Simulation summary

hexagonal SnPd6Sb2 (space group P-62m) was studied in r2SCAN, where its volume per atom equals 17 Å^3/atom.
trigonal RhLiRb2H6 (space group P-3m1) was studied in LDA, where its volume per atom equals 14 Å^3/atom.
Within PBEsol, tetragonal Al2Y (space group I4_1/amd) is found to have a volume per atom of 20 Å^3/atom.
Mn3FeCo10 (space group Pm) was studied in MEAM (force field), where its volume per atom equals 11 Å^3/atom.
Within vdW-DF, CsBaIrH6 (space group F-43m) is found to have a volume per atom of 17 Å^3/atom.
InGaB2As4 (space group P1) was studied in HSE06, where its volume per atom equals 19 Å^3/atom.
Within PBEsol, CsVCl6 (space group C2/m) is found to have a volume per atom of 30 Å^3/atom.
monoclinic MgAu2SiS3Se (space group Cm) was studied in HSE06, where its volume per atom equals 22 Å^3/atom.
WCrB (space group Immm) was studied in PET-OMat-S (machine-learned potential), where its volume per atom equals 11 Å^3/atom.
Within MACE-MPA-0 (machine-learned potential), cubic In2NiPd (space group Fm-3m) is found to have a volume per atom of 17 Å^3/atom.
NiGeO3 (space group R-3) was studied in r2SCAN+rVV10, where its volume per atom equals 10 Å^3/atom.
orthorhombic RhIrLa2Mg4 (space group Amm2) was studied in PET-OMAD-S (machine-learned potential), where its volume per atom equals 22 Å^3/atom.
monoclinic VZrSe4 (space group P2_1) was studied in PBEsol, where its volume per atom equals 20 Å^3/atom.
B1 KI was studied in PBEsol, where its volume per atom equals 43 Å^3/atom. In experiments on it, the volume is 44.09 Å³/atom (diffraction).
Within r2SCAN, monoclinic Zn5CdMg2O8 (space group Pm) is found to have a volume per atom of 12 Å^3/atom.
Ta2P (space group I4/mcm) was studied in PBEsol, where its volume per atom equals 15 Å^3/atom.
tetragonal CdTl2GeSe4 (space group I-42m) was studied in HSE06, where its volume per atom equals 28 Å^3/atom.
cubic ZnO2 (space group Fm-3m) was studied in LDA, where its volume per atom equals 9 Å^3/atom.
tetragonal Al4MoNb3 (space group I4mm) was studied in PBEsol, where its volume per atom equals 16 Å^3/atom.
Within SevenNet-0 (machine-learned potential), cubic CoNbGe (space group F-43m) is found to have a volume per atom of 16 Å^3/atom.
Within MACE-MPA-0 (machine-learned potential), rhombohedral Al6NiCo (space group R3m) is found to have a volume per atom of 15 Å^3/atom.
Within PBEsol, A15 Nb3Pb (space group Pm-3n) is found to have a volume per atom of 19 Å^3/atom. Measurements on Nb3Pb (Pm-3n) find a volume of 18.30 Å³/atom (diffraction).
tetragonal ZnCdMg2O4 (space group I-42m) was studied in r2SCAN+D3(BJ)-ATM, where its volume per atom equals 13 Å^3/atom.
rhombohedral Pd2BaGe (space group R-3m) was studied in PBEsol, where its volume per atom equals 23 Å^3/atom.